DFT results

* WTi4C5 [P-6m2]: DFT-HSE06 density of states within about 0.2 eV of the Fermi level 0.278 states/eV per atom
* Sc2Si [Cmcm, No. 63]: DFT-HSE06 density of states within about 0.2 eV of the Fermi level 0.308 states/eV per atom
* ZrCu2Ge2 [I4/mmm, No. 139]: DFT-HSE06 density of states within about 0.2 eV of the Fermi level 0.281 states/eV per atom
* Sc3MoRu4 [P4/mmm, No. 123]: DFT-PBEsol density of states within about 0.2 eV of the Fermi level 0.517 states/eV per atom, shear modulus (Hill average) 80.48 GPa, Young's modulus (Hill average) 210.2 GPa, elastic constant C11 306.2 GPa, elastic constant C12 128.8 GPa, elastic constant C13 114.2 GPa
* AgGaTe2 [R-3m, No. 166]: DFT-PBEsol density of states within about 0.2 eV of the Fermi level 0.537 states/eV per atom, mean Fermi velocity 7.136 10⁵ m/s, Drude plasma energy (mean over directions) 5.910 eV, Drude plasma energy (in the basal plane) 6.032 eV, Drude plasma energy (along c) 5.657 eV, resistivity times mean free path, ρλ (mean over directions) 11.26 10⁻¹⁶ Ω m²
* Ba2Pb2As2O [I4/mmm]: LAK density of states within about 0.2 eV of the Fermi level 0.088 states/eV per atom
* Ag2HgSiSe3Te [Cm, No. 8], (001) in-plane biaxial strain of +1.5%: DFT-PBEsol density of states within about 0.2 eV of the Fermi level 0.070 states/eV per atom, energy relative to the unstrained cell 1.467 meV/atom, mean in-plane stress, positive in tension 0.587 GPa
* NbSi [Fm-3m]: sX-LDA density of states within about 0.2 eV of the Fermi level 0.570 states/eV per atom, mean Fermi velocity 6.710 10⁵ m/s
* TiRuAl2 [Fm-3m, No. 225]: DFT-r2SCAN density of states within about 0.2 eV of the Fermi level 0.991 states/eV per atom, mean Fermi velocity 2.598 10⁵ m/s, spin polarisation near the Fermi level 76.56 %, largest spin moment on one atom 0.552 μB
* TiMoS3Se [P3m1]: optB88-vdW density of states within about 0.2 eV of the Fermi level 0.409 states/eV per atom
* HfTaIn4 [P4/mmm, No. 123], (001) in-plane biaxial strain of +2%: HISS+SOC density of states within about 0.2 eV of the Fermi level 0.439 states/eV per atom, energy relative to the unstrained cell 10.33 meV/atom, mean in-plane stress, positive in tension 3.157 GPa
* Hf2CrN [Immm], on the lattice of Hf2TiN: DFT-PBEsol density of states within about 0.2 eV of the Fermi level 0.754 states/eV per atom, mean Fermi velocity 2.532 10⁵ m/s, spin polarisation near the Fermi level 27.96 %, largest spin moment on one atom 1.777 μB
* monoclinic WP2: DFT-r2SCAN density of states within about 0.2 eV of the Fermi level 0.269 states/eV per atom
* CeSH [P63/mmc, No. 194]: LDA+U+SOC density of states within about 0.2 eV of the Fermi level 2.239 states/eV per atom, largest spin moment on one atom 0.764 μB, largest orbital moment on one atom, in size 0.710 μB
* Au3Ag2In [P-6m2, No. 187], shear strain of +1.5% between the [11-20] and [0001] directions: DFT (LDA) density of states within about 0.2 eV of the Fermi level 0.285 states/eV per atom
* TiZrIn [I4mm]: N12 density of states within about 0.2 eV of the Fermi level 0.783 states/eV per atom, mean Fermi velocity 2.929 10⁵ m/s
* Heusler MnRu2Sb: WC density of states within about 0.2 eV of the Fermi level 0.670 states/eV per atom, mean Fermi velocity 2.743 10⁵ m/s, spin polarisation near the Fermi level 95.10 %, largest spin moment on one atom 3.444 μB; vs lab value: ordered moment 4.4 μB (for Mn, neutron diffraction)
* In2CuO4 [I4/mmm, No. 139]: optB86b-vdW density of states within about 0.2 eV of the Fermi level 0.213 states/eV per atom
* Mg2YPd2 [I4/mmm, No. 139]: DFT-r2SCAN density of states within about 0.2 eV of the Fermi level 0.480 states/eV per atom
* ZnMgPtSb [F-43m, No. 216], cell parameters taken from LiMgPtSb: DFT-HSE06 density of states within about 0.2 eV of the Fermi level 0.443 states/eV per atom, mean Fermi velocity 8.324 10⁵ m/s
* SrCaAu2Ga2 [P-3m1, No. 164], uniaxial strain ε = +0.75% along [1-100]: LAK density of states within about 0.2 eV of the Fermi level 0.474 states/eV per atom
* TiAuZn [P-3m1, No. 164], cell parameters taken from TiRhZn: PBEsol+SOC density of states within about 0.2 eV of the Fermi level 0.520 states/eV per atom
* Ti2Co [I4/mmm, No. 139], at 8 GPa: r2SCAN+rVV10 density of states within about 0.2 eV of the Fermi level 0.731 states/eV per atom, mean Fermi velocity 3.565 10⁵ m/s, spin polarisation near the Fermi level -0.44 %, largest spin moment on one atom 1.094 μB
* In4S3SeTe2 [R3m, No. 160], cell parameters taken from Sb4S3SeTe2: HSE06+D3(BJ) density of states within about 0.2 eV of the Fermi level 0.104 states/eV per atom